First-principles data

DFT-r2SCAN run on Pb3Ru3O11 [Pn-3] finished: E_f = -1.15 eV/atom
RPBE run on Ta2OsB2 (001) [Pmmn, No. 59] (remark: on (001), next to Os) finished: RPBE energy barrier for dissociative chemisorption of N2(g) = 0.37 eV, dissociation barrier of adsorbed N2 (RPBE) = 1.37 eV, RPBE transition-state energy for N2 dissociation = 0.37 eV, RPBE energy of N2 fragments coadsorbed on neighboring sites = -0.62 eV
r²SCAN+U run on Y5V2O12 [P-1], (1-10) surface finished: surface formation energy = 1.25 J m⁻²
r²SCAN+rVV10 run on SrAu2BiSb [P21/m] finished: theoretical band gap Eg = 0.00 eV
r²SCAN+rVV10 run on Li3Pd4Sc3Te14 [P3m1, No. 156] finished: density ρ = 6.51 g/cm^3, formation energy ΔEcp relative to the most competing phases = 51 meV atom⁻¹, E_coh = 3.75 eV/atom, electronic density of states at the Fermi level N(EF) = 0.30 per eV per atom
DD-RSH-CAM with spin-orbit coupling run on AlTe [P-3m1] finished: theoretical band gap Eg = 1.66 eV
DFT-r2SCAN run on B2O3 [P-6, No. 174], spin-paired calculation finished: mean atomic volume = 13.6 Å^3/atom; vs measured: B2O3 (P3121): volume = 9.05 Å³/atom (diffraction)
DFT-r2SCAN run on CsGd2Ru6Si4As2 [I4/mmm, No. 139] (remark: the magnetic order is undecided) finished: magnetic moment = 0.95 μB per atom
DFT-r2SCAN run on Sc6Hf8N15 [I4/m, No. 87] finished: magnetic moment = 0.00 μB per atom
DFT-r2SCAN run on NdMgNi4 [F-43m, No. 216] finished: G-modulus = 55 GPa, modulus of elasticity = 144 GPa
DFT-r2SCAN run on Y2GeO5 [C2/c] finished: E_f = -3.17 eV/atom
r²SCAN+rVV10 run on Ba5BeB2N6 [P4/mmm, No. 123], neutral V(Ba) center, barium chemical potential at its upper limit finished: energy of formation = 3.76 eV